| Crystal | Symmetry | System | Method | Remark | Result | observed |
|---|---|---|---|---|---|---|
| ReWO6 | #123 | - | DFT-PBE | - | mean atomic volume 13.7 A^3/atom | - |
| ordered Hf0.5Zr0.5O2 | #7 | - | DFT-PBE | - | d_min(Zr–first shell) 2.035 Å; longest Zr–neighbour distance in the first coordination sphere 2.294 Å | - |
| PbBi2Ca | #123 | +1% [100] uniaxial strain, lateral dimensions fixed | DFT-r2SCAN | - | average nearest-neighbour interatomic distance 3.463 Å; d_min(Bi–first shell) 3.463 Å; longest Bi–neighbour distance in the first coordination sphere 3.659 Å | - |
| wurtzite AlN | P63mc | +2% uniaxial strain along [0001] | PET-MAD-S 1.6 (machine-learned potential) | - | mean atomic volume 10.5 A^3/atom | unstrained AlN (P63mc): volume = 10.43 Å³/atom (diffraction) |
| PbTiO3 (PTO) | #221 | lattice parameters set to PbHfO3 values | DFT-PBE | - | Poisson's ratio (Voigt–Reuss–Hill average) 0.239; aggregate compressional wave velocity V_P 4.805 km/s; transverse acoustic velocity v_T in polycrystalline form 2.813 km/s; θ_D^el 382.4 K | unstrained PbTiO3 (phase not stated): Poisson's ratio = 0.2 (approximate, ceramic with PbTiO3 main phase); unstrained PbTiO3 (P4mm): Debye temperature = 337 K (polycrystal, calorimetric, specific heat) |
| Ni | Fm-3m | - | DFT (LDA) | - | mean atomic volume 10.0 A^3/atom | volume = 10.94 Å³/atom (293 K, diffraction) |
| AlFe2Mn | #139 | - | DFT-PBEsol | - | length of lattice vector a 3.959 Å; lattice constant c 5.590 Å; density ρ 7.338 g/cm³; average nearest-neighbour interatomic distance 2.423 Å | - |
| SiO2 (silica) | #46 | - | WC | - | average electron effective mass 0.61 m₀ | SiO2 (amorphous): electron mass = 0.5 m_e (film, tunnelling effective mass, thermally grown thin oxide, Fowler-Nordheim tunnelling) |
| ordered Hg0.5Mg0.5CO3 | #148 | - | DFT-PBE | - | average electron effective mass 1.00 m₀ | - |
| Au4AsF | #215 | - | r2SCANh | - | theoretical direct band gap 1.116 eV | - |
| w-indium nitride | - | (0001) biaxial strain, ε_∥ = +3%, ε_⊥ = 0 | DFT-PBEsol | - | energy difference ΔE with respect to the unstrained lattice 25.29 meV/atom; average in-plane stress (σ_xx + σ_yy)/2 (tensile > 0) 8.385 GPa | - |
| zincblende aluminum phosphide | - | uniaxial strain ∥ [110]: -0.8% | DFT-r2SCAN | - | energy difference ΔE with respect to the unstrained lattice 0.565 meV/atom; longitudinal stress in uniaxial tension (+) or compression (−) -1.108 GPa | - |
| Sn3Si3N8 | Pm | - | DFT (LDA) | doubtful: it includes the strain energy of another functional's geometry | enthalpy of formation -0.63 eV per atom | - |
| alpha-germanium telluride | - | - | WC | - | theoretical electronic band gap 0.50 eV | optical gap = 0.5 eV |
| Sr2RuPbO6 | I4/m | on the lattice of Sr2RuSnO6 | DFT (LDA) | - | DOS near E_F (about ±0.2 eV) 0.395 states/eV per atom; spin polarization P close to the Fermi level -89.49 %; maximum local spin moment 1.378 μ_B | - |
| AlBiAu2O4 | #164 | - | DFT-PBEsol | - | enthalpy of formation -1.14 eV per atom | - |
| ordered SrHf0.5Zr0.5O3 | #38 | - | MACE-MPA-0 (machine-learned potential) | without LO-TO splitting | highest phonon wavenumber at q = 0 (without LO–TO splitting) 783 cm^-1 | - |
| ordered Hf0.25Ti0.75O2 | #71 | uniaxial strain ∥ [010]: -0.75% | DFT-PBE | - | theoretical direct band gap 2.142 eV | - |
| PSe2F | #38 | - | DFT-PBEsol | - | theoretical electronic band gap 0.00 eV | - |
| Ga2InSb3 | #44 | - | PET-OMat-S (machine-learned potential) | without LO-TO splitting | highest phonon wavenumber at q = 0 (without LO–TO splitting) 201 cm^-1 | - |
| ordered Sn3P0.5As1.5 | #166 | - | DFT-PBEsol | - | length of lattice vector a 9.346 Å; lattice constant c 11.66 Å; density ρ 5.469 g/cm³; average nearest-neighbour interatomic distance 2.831 Å | - |
| ScAl5N6 | R3 | - | SevenNet-l3i5+D3(BJ) (machine-learned potential) | - | mean atomic volume 10.9 A^3/atom | - |
| RuAgPd2 | #225 | - | PET-OMat-S (machine-learned potential) | - | mean atomic volume 15.9 A^3/atom | - |
| Ru2CeSi2 | #139 | biaxial ε_∥ = -1.5%, (001) plane | RPBE | - | DOS near E_F (about ±0.2 eV) 1.156 states/eV per atom | - |